Computed values

[PET-MAD, on structures that it relaxed and DFT didn't] (131)-oriented B3 Co1 Mn1 surface in Cmcm, orthorhombic (remark: on (131), next to Co): MLIP activation barrier E_a for dissociation of adsorbed H2 at MLIP-optimized geometries = 0.16 eV, transition-state energy E_TS for dissociative adsorption of H2 (ML force field for both relaxation and energies) = -0.12 eV
[HSE] Ho2 Mg1 O4 in Fd-3m, cubic (remark: 4f levels left out): computed minimum vertical gap between the valence and conduction bands = 5.44 eV
[HSE] Ag1 Ga1 Se4 Zn2 in I-42m, tetragonal: computed minimum vertical gap between the valence and conduction bands = 1.89 eV
[r²SCAN] Nb3Be3C in Fd-3m: ρ = 5.93 g/cm3, energy above the lowest-energy combination of other phases = 128 meV atom⁻¹, cohesive energy (E_coh) = 5.75 eV atom⁻¹, density of states at the Fermi level = 0.55 per eV per atom
[r2SCAN+rVV10] BiScS3 in Pnma, elements: metals: lowest antisite pair formation energy = 1.10 eV
[r²SCAN] ZnAs2 in P43212: atomic volume = 23.3 Å³ per atom [lab value: ZnAs2 (P21/c): volume = 23.29 Å³/atom (diffraction)]
[r²SCAN] As2 Ba2 Se5 in P21, monoclinic: shear modulus G = 14 GPa, Young's modulus E = 36 GPa
[r2SCAN+rVV10] In3 Mg1 Rh3 in R-3m, rhombohedral: atomic volume = 17.8 Å³ per atom
[r²SCAN] Ta2GeC in P63/mmc, face: (1 0 0): E_surf of the energetically most favourable (100) termination = 1.99 J/m^2
[r²SCAN] Ag3CdIn in P21/m, (20-1) surface: work function Φ = 4.26 eV
[HSE06, as a correction to r2SCAN+rVV10] SbSiTe3 in R-3, (0001) surface: HSE06 ionisation potential (IP) = 4.37 eV, E_vac − E_CBM (HSE06, most stable face) = 3.66 eV
[r2SCAN+rVV10] (10-14)-oriented In1 K1 O2 surface in R-3m, rhombohedral: specific surface energy = 0.75 J/m^2
[r²SCAN] (101)-oriented potassium trichlorocadmate surface in Pnma, orthorhombic: electron affinity χ from a semilocal functional = 3.27 eV, E_vac − E_VBM (semilocal DFT) = 7.58 eV
[r²SCAN] C1 P2 Sc4 in Pbam, orthorhombic: formation energy from the elements = -1.23 eV atom⁻¹
[r2SCANh] Cd3 Cu8 Mo1 Se8 Sn4 Te8 in Imm2, orthorhombic: atomic volume = 27.0 Å³ per atom
[r²SCAN] Zr2SnN in P63/mmc: ρ = 7.56 g/cm3, energy above the lowest-energy combination of other phases = 54 meV atom⁻¹, cohesive energy (E_coh) = 6.08 eV atom⁻¹, density of states at the Fermi level = 0.42 per eV per atom
[r2SCAN+U] Co1 F3 H1 in P21/c, monoclinic: ρ = 3.66 g/cm3, energy above the lowest-energy combination of other phases = 32 meV atom⁻¹
[GGA-PBEsol] Pd5 Si1 Ti1 in P4/mmm, tetragonal: computed energy band gap = 0.00 eV
[r2SCAN+rVV10] Br1 I3 in P-1, triclinic: shear modulus G = 5 GPa, Young's modulus E = 12 GPa
[r²SCAN] Co7 Ni2 in P-31m, trigonal, dilute solid solution of copper: enthalpy of solution of Cu = 0.27 eV, E_sol(Cu) at the solubility limit = 0.27 eV, volume change per Cu solute atom = 1.2 Å3, ΔH_sol(saturation) − ΔH_sol(elemental reference) = 0.00 eV
[GGA-PBEsol] NbSi in Cmcm: ρ = 6.64 g/cm3, energy above the lowest-energy combination of other phases = 59 meV atom⁻¹, density of states at the Fermi level = 0.56 per eV per atom
[G0W0@r2SCAN (with r2SCAN's spin-orbit coupling added)] indium orthovanadate in I-4, tetragonal: computed spin-orbit-corrected G0W0 minimum direct gap = 5.82 eV, smallest vertical gap minus band gap by single-shot GW including spin-orbit effects = 0.11 eV
[r2SCAN+rVV10] Bi2 Ca2 Cd1 in Cmc21, orthorhombic, elements: metals: lowest antisite pair formation energy = 1.40 eV
[r2SCAN+rVV10] Zr3WN6 in Cmc21: atomic volume = 12.4 Å³ per atom
[r2SCAN+U] black dioptase (CuSiO3) in R-3: computed energy band gap = 2.61 eV [lab value: band gap = 3.52 eV (dehydrated dioptase, powder, 300 K, UV-VIS reflectance)]
[derived from a search for surface states (r2SCAN)] chalcopyrite BeSnP2 (remark: may differ on a face or cut of like energy): semi-local surface gap normalised to the bulk value, E_g,surf/E_g,bulk = 66 %
[r2SCAN+rVV10] Cl4 Hg1 Mn1 in P2/m, monoclinic: net magnetic moment μ = 0.00 μB per atom
[HSE] Ba2 S3 in I41md, tetragonal: net magnetic moment μ = 0.00 μB per atom
[HSE] Cu3Ga3Te4Se2 in C2: computed energy band gap = 1.30 eV
[r2SCAN+U] O14 Pb5 Ti5 in P1, triclinic: shear modulus G = 33 GPa, Young's modulus E = 83 GPa
[r²SCAN] Rh4Pt5 in I4/mmm, (301) surface: ΔE_OH* (r2SCAN) = 0.18 eV, ΔE_OOH* (r2SCAN) = 3.26 eV, r²SCAN relative adsorption energy ΔΔE_ads(OH − OOH) = -3.088 eV
[r²SCAN] (211)-oriented B2 Nb3 surface in P4/mbm, tetragonal: specific surface energy = 3.12 J/m^2